Within r²SCAN+U, LiTiO2 [I41/a] is found to have a volume of 9.5 Å^3/atom.
Within r²SCAN, LiCaN [Cmcm] is found to have a volume of 15.1 Å^3/atom.
Experiment gives NaFeF4 (P21/c) a volume of 12.99 Å³/atom (diffraction). NaFeF₄ [I4₁/a] was studied in r²SCAN+U, where its volume equals 12.3 Å^3/atom.
YbCo6Ge6 [P6/mmm] was studied in r²SCAN, where its volume equals 13.2 Å^3/atom.
(SCl₂)(POCl₃) [P2₁/m] was studied in r²SCAN+D4, where its volume equals 26.5 Å^3/atom.
inverse spinel NiAl₂O₄ [Imma] was studied in r²SCAN+U, where its volume equals 9.3 Å^3/atom.
Rb2LuCl5 [C2/m] was studied in GGA-PBE, where its volume equals 32.5 Å^3/atom.
Within r²SCAN+rVV10, Cs2InIO6 [R-3m] is found to have a volume of 16.0 Å^3/atom.
Measurements on NaNiF3 (Pnma) find a volume of 11.42 Å³/atom (diffraction). NaNiF3 [R3c] was studied in r²SCAN+U, where its volume equals 11.6 Å^3/atom.
B₄O₅S [C2] was studied in GGA-PBE, where its volume equals 30.7 Å^3/atom.
Within GGA-PBE, LaSBr [P21/c] is found to have a volume of 30.5 Å^3/atom.
BiSb₂S₂ [C2/m] was studied in r²SCAN+D4, where its volume equals 27.8 Å^3/atom.
ZnInGaSe₄ [I-4] was studied in HSEsol, where its volume equals 25.2 Å^3/atom.
Within HSEsol, Na₃Ba₂SrP₃ [P-62m] is found to have a volume of 27.4 Å^3/atom.
Within r²SCAN, Ca₂Pd₉Zn₈ [R-3m] is found to have a volume of 16.6 Å^3/atom.
Within r²SCAN, Na₂RuTaO₆ [P2₁/c] is found to have a volume of 11.2 Å^3/atom.